trigonal AlBaSb2O8 (P-3m1) by hybrid DFT (HSE06) => volume 16.5 Å³ per atom
orthorhombic Al3CuNiRh (Amm2) by DFT-PBEsol => bulk modulus 151 GPa
monoclinic ordered BaYAgSTe1.5Se0.5 (Cm) by DFT-PBEsol => formation energy -1.48 eV per atom
Ga4B3P7 (R3m) by B3PW91 => theoretical band gap 1.88 eV
AgInGeTeS3 (P1) by PET-OMat-S (machine-learned potential) => bulk modulus 28 GPa
monoclinic GaY2Si (Pm) by DFT (LDA) => density of states within about 0.4 eV of the Fermi level 0.659 states/eV per atom
orthorhombic ordered Sn0.25Ge0.5Si0.25O2 (Cmmm) by GW (G0W0 from r2SCAN) => theoretical smallest direct gap 4.413 eV
monoclinic ordered VPtS3Te0.5Se0.5 (Cm) by DFT (r2SCAN) (remark: doubtful: it includes the strain energy of another functional's geometry) => formation energy -0.66 eV per atom
hexagonal CdBaOSe (P6_3mc) by DFT-PBEsol => static dielectric constant 11.9
TaMo5 (P2/m) by hybrid DFT (HSE06) => theoretical band gap 0.00 eV
tetragonal SnCuCa2N (P4/mmm) by DFT-PBEsol => bulk modulus 67 GPa
tetragonal SnSrN2 (I-42d), same cell size and shape as CaSnN2 by SOGGA (remark: without LO-TO splitting) => highest zone-center phonon frequency 733 cm⁻¹
InAl3AsSb3 (R3m) by hybrid DFT (HSE06) => theoretical band gap 0.44 eV
tetragonal strontium thioaluminate (SrAl2S4) (I422) by DFT-PBEsol => lowest optical phonon at the zone centre (negative if imaginary) 61.59 cm⁻¹, mean electronic relative permittivity 4.856, long-wavelength refractive index (mean over directions) 2.204, birefringence (extraordinary less ordinary index) 0.122
cubic HfScBa2O6 (Fm-3m) by TM => density of states within about 0.2 eV of the Fermi level 0.698 states/eV per atom
tetragonal ZrTi2Mg (P4mm) by PET-MAD-S 1.6 (machine-learned potential) => bulk modulus 73 GPa
rhombohedral Li6KPO6 (R-3m) by PET-OMAD-S (machine-learned potential) => lowest optical phonon at the zone centre (negative if imaginary) 101.2 cm⁻¹, mean lattice thermal conductivity at 300 K 7.480 W/(m K), lattice thermal conductivity across the c axis at 300 K 7.650 W/(m K), lattice thermal conductivity along the c axis at 300 K 7.141 W/(m K), mean lattice thermal conductivity at 300 K with a single isotope of each element 7.569 W/(m K)
monoclinic VHfSi2O7 (C2), under an applied pressure of 3 GPa by HISS => net magnetic moment 0.27 μB per atom
kesterite-type copper zinc tin sulfide by DFT (r2SCAN) => volume 19.8 Å³ per atom [measured: volume 20.02 Å³/atom (293 K, diffraction)]
Cs2SrCdCl6 (Fm-3m) by hybrid DFT (HSE06) => lattice constant a 10.97 Å, density 3.418 g/cm³, mean distance to the nearest neighbour 2.906 Å
tetragonal Pb2MgS2Se (I4/mmm) by DFT (r2SCAN) => mean electron effective mass 0.28 electron masses
In2Ga3Sb5 (I-4m2) by DFT (r2SCAN) => lowest optical phonon at the zone centre (negative if imaginary) 36.32 cm⁻¹
rhombohedral AgIn2Sc3Se8 (R3m) by BEEF-vdW => volume 26.8 Å³ per atom
tetragonal ordered Sc3Au2Al0.5In0.5 (I4/mmm) by PET-OMat-S (machine-learned potential) => elastic constant C44 49.96 GPa, Poisson's ratio (Hill average) 0.335, longitudinal speed of sound in a polycrystal 4.002 km/s, transverse speed of sound in a polycrystal 1.994 km/s, elastic Debye temperature 244.4 K
2H-SnS2 (P-3m1), +1.6% biaxial strain in the (10-10) plane by BEEF-vdW (remark: without LO-TO splitting) => highest zone-center phonon frequency 326 cm⁻¹ [measured: unstrained SnS2 (P-3m1): highest zone-centre phonon 339 cm⁻¹ (single crystal, room-temperature far-infrared reflectivity)]
chalcopyrite copper gallium selenide (I-42d), under an applied pressure of 0.5 GPa by DFT (r2SCAN) => change in volume -0.686 %
orthorhombic InB4N5 (Imm2) by DFT-PBEsol => transverse speed of sound in a polycrystal 6.444 km/s, elastic Debye temperature 1093 K
CsIF6 (R-3), -2% biaxial strain in the (10-10) plane by DFT-PBEsol => energy relative to the unstrained cell 1.178 meV/atom, mean in-plane stress, positive in tension -0.489 GPa
tetragonal MoTi2Zn (P4/mmm) by DFT (r2SCAN) => resistivity from phonons at 300 K (in the basal plane) 30.39 μΩ cm, resistivity from phonons at 300 K (along c) 39.08 μΩ cm, electron-phonon coupling constant λ 0.607, electrons' mean free path at 300 K 3.195 nm
L12 PdCu3 (Pm-3m) by HSEsol => volume 12.3 Å³ per atom [measured: volume 12.56 Å³/atom (diffraction)]
rhombohedral ordered Mg0.2Cd0.2Hg0.6S (R3m), -1.5% isotropic strain within the (10-10) plane by PET-MAD-S 1.6 (machine-learned potential) => lowest optical phonon at the zone centre (negative if imaginary) 16.83 cm⁻¹
chalcopyrite AgAlS2 (I-42d), at 1 GPa by r2SCAN+D3(BJ) => static dielectric constant 7.4